First-principles data

BaPbSn2O6 (space group Amm2) (-1.6% biaxial strain in the (001) plane) was studied in HSE06@PBE, where its computed band gap equals 2.5 eV. Within PET-OMat-S (machine-learned potential), tetragonal ordered Ta₀.₅Nb₀.₅C (space group P4/mmm) (uniaxial strain ∥ [110]: +0.75%) is found to have a cell volume per atom of 11 Å³ per atom. SrMg (space group Pm-3m) (at 2 GPa) was studied in DFT (PBE) (remark: without LO-TO splitting), where its highest-frequency Γ mode without LO–TO splitting equals 185 cm^-1. Within DFT-LDA, arsenolamprite (As) (uniaxial strain ∥ [001]: +3%) is found to have a density of states within about 0.2 eV of the Fermi energy of 0.087 states/eV per atom, a strain energy Es of 1.720 meV/atom and an applied uniaxial stress (σ > 0 for tension) of 0.815 GPa. rhombohedral LaTiAl₂O₆ (space group R32) was studied in MACE-MPA-0 (machine-learned potential), where its cell volume per atom equals 10 Å³ per atom. As measured, WO3 (P21/c) has a volume of 13.22 Å³/atom (diffraction). cubic WO₃ was studied in DFT (PBE), where its cell volume per atom equals 14 Å³ per atom. orthorhombic GeSb₂SeTe₃ (space group Imm2) (3 GPa) was studied in DFT (PBE), where its computed band gap equals 0.0 eV. trigonal HfZrTiN₃ (space group P3m1) (under biaxial strain of -3% in the (0001) plane) was studied in PET-MAD-S 1.6 (machine-learned potential), where its cell volume per atom equals 11 Å³ per atom.